| Compound | Space group | Case | Functional | Remark | Result | experiment |
|---|---|---|---|---|---|---|
| Ti2SiSn | Pmmm | - | LDA | doubtful | mean Fermi velocity 3.474 10⁵ m/s | - |
| Mo2 Nb1 | P-3m1 | - | GGA-PBE | doubtful | mean Fermi velocity 7.331 10⁵ m/s | - |
| In2 Ni1 Zn1 | P-3m1 | - | GGA-PBEsol | doubtful | mean Fermi velocity 7.903 10⁵ m/s | - |
| Nb1 W1 | R-3m | - | GGA-PBEsol | doubtful | mean Fermi velocity 4.883 10⁵ m/s | - |
| Ag1 Pb3 | Pm-3m | - | GGA-PBEsol | doubtful | mean Fermi velocity 5.473 10⁵ m/s | - |
| InGaNSb | R3m | - | PBE+D3(BJ) | doubtful | mean Fermi velocity 3.978 10⁵ m/s | - |
| Ru2PtNi | P3m1 | -1.5% biaxial strain in the (0001) plane, other dimensions held | r²SCAN | - | mean Fermi velocity 3.426 10⁵ m/s; energy relative to the unstrained cell 13.51 meV/atom; mean in-plane stress, positive in tension -10.93 GPa | - |
| N1 Nb1 | Fm-3m | at 7.5 GPa | r²SCAN | - | mean Fermi velocity 8.799 10⁵ m/s | - |
| CuTi | Cmcm | on the lattice of CuZr | GGA-PBE | doubtful | mean Fermi velocity 1.652 10⁵ m/s | - |
| Mo1 Ru1 V2 | Fm-3m | at 4.5 GPa | r²SCAN | doubtful | mean Fermi velocity 3.113 10⁵ m/s | - |
| Ti3 Zn1 | Pm-3m | - | TPSS | doubtful | mean Fermi velocity 1.879 10⁵ m/s | - |
| HgBi3 | I4/mmm | - | GGA-PBEsol | - | mean Fermi velocity 9.949 10⁵ m/s | - |
| Co2 F1 N1 | P-4m2 | - | GGA-PBEsol | - | mean Fermi velocity 1.899 10⁵ m/s; shear modulus (Hill average) 24.92 GPa; Young's modulus (Hill average) 71.13 GPa; elastic constant C11 251.2 GPa; elastic constant C12 61.43 GPa; elastic constant C13 145.3 GPa | - |
| fcc Ag | - | - | GGA-PBEsol | - | mean Fermi velocity 14.14 10⁵ m/s; shear modulus (Hill average) 35.65 GPa; Young's modulus (Hill average) 97.26 GPa; elastic constant C11 144.6 GPa; elastic constant C12 106.7 GPa; elastic constant C44 54.34 GPa | shear modulus = 30 GPa (bulk), Young's modulus = 75 GPa (annealed), C11 = 124 GPa (A1, single crystal, 298 K, adiabatic), C12 = 92 GPa (cubic, single crystal, 298 K, adiabatic), C44 = 46.12 GPa (300 K, adiabatic) |
| HfZrN2 | P-6m2 | +2.25% biaxial strain in the (10-10) plane | r²SCAN | doubtful | mean Fermi velocity 4.725 10⁵ m/s | - |
| In1 Pd2 Sn1 | P4/mmm | - | WC | - | mean Fermi velocity 8.305 10⁵ m/s | - |